NiCu2 in I4/mmm, -1.6% uniaxial strain along [110] by HSE06 => lowest zone-centre optic mode frequency (negative when imaginary) 142.7 1/cm
Al3P2As in C222 by PBEsol => longitudinal wave speed cL in a polycrystal 7.024 km s⁻¹, transverse elastic wave velocity in the polycrystal 3.921 km s⁻¹, Debye characteristic temperature from elastic data 469.2 K
BrCa2H2I in P4mm, #99, on the lattice of Sr2H2BrI by r2SCAN+D3(BJ) => static εr 14.8
TaMoCN in R3m by PET-OMAD-S (machine-learned potential) (remark: without LO-TO splitting) => highest phonon wavenumber at q = 0 (without LO–TO splitting) 718 1/cm
Cs2O4Te in I4/mmm, #139 by PBEsol => electron effective mass m* 0.72 m_e
HfNi2Si2 in I4/mmm, at 5 GPa by r2SCAN+rVV10 => density of states within about 0.2 eV of the Fermi energy 0.494 states/eV per atom
K2PtO2 in Cmc21 by HSE06 => calculated minimum direct energy gap 3.626 eV
CMoNZr in P31m, #157 by r2SCAN => formation energy per atom -0.62 eV per atom
Mg2Cd2SeTe3 in Fmm2 by optPBE-vdW => direction-averaged hole mass mh (harmonic mean) 0.312 m_e, G_VRH 12.99 GPa, Young's modulus (Voigt–Reuss–Hill average) 34.89 GPa, Poisson's ratio (Hill) 0.343, longitudinal wave speed cL in a polycrystal 3.460 km s⁻¹
LaO5Pd2Y in Pm, #6 by r2SCAN+D3(BJ)-ATM => formation energy per atom -2.43 eV per atom
NiPtGe in F-43m by vdW-DF-cx => calculated band gap 0.00 eV
InRh in P63/mmc, #194 by PET-OMAD-S (machine-learned potential) => V/N 18.8 Å³/atom; vs experiment: InRh (Pm-3m): volume 16.32 Å³/atom (diffraction)
Cu3Mg3S4Te2 in P3m1, #156 by MS-PBEl => density of states within about 0.4 eV of the Fermi energy 0.585 states/eV per atom
NiSnZr2 in P21/m, #11 by HSE06 => lowest zone-centre optic mode frequency (negative when imaginary) 60.69 1/cm
AgBTi in Cmcm, #63, +2.4% biaxial strain in the (100) plane, other dimensions held by MACE-MPA-0 (machine-learned potential) (remark: without LO-TO splitting) => highest phonon wavenumber at q = 0 (without LO–TO splitting) 750 1/cm
AuPdSn4 in P4/mmm, #123 by PBEsol => V/N 23.6 Å³/atom
CoMnRuSn in Pmmm, #47 by PBEsol (remark: without LO-TO splitting) => highest phonon wavenumber at q = 0 (without LO–TO splitting) 279 1/cm
AlInN3Sc in C2/m, #12 by HSE06 => calculated band gap 3.22 eV
Co2NiSn2 in P-6m2, #187 by HSE06 (remark: not the ground state) => calculated band gap 0.00 eV
AlZn3Zr2 in Pmm2, #25 by r2SCAN (remark: without LO-TO splitting) => highest phonon wavenumber at q = 0 (without LO–TO splitting) 352 1/cm
AsB2N in P-4m2, #115, at 2 GPa by r2SCAN+D4 (remark: doubtful: the gap is so narrow that the bands may be crossed or inverted) => calculated minimum direct energy gap 0.121 eV
Mg2O5Te in Cmcm, #63 by MACE-MPA-0 (machine-learned potential) => V/N 12.5 Å³/atom
InGaAsSb in P4mm, -0.75% biaxial strain in the (001) plane by r2SCAN => density of states within about 0.2 eV of the Fermi energy 0.340 states/eV per atom, Fermi-surface average of vF 8.524 10⁵ m/s, intraband plasma frequency ωp (isotropic average) 5.488 eV, basal-plane Drude plasma energy ħω_p 6.555 eV, bare c-axis plasma frequency ωp,c 2.098 eV, ρ0λ averaged over transport directions 16.12 10⁻¹⁶ Ω m²
TaNb2Rh3 in P4/mmm by r2SCAN => density of states within about 0.2 eV of the Fermi energy 0.773 states/eV per atom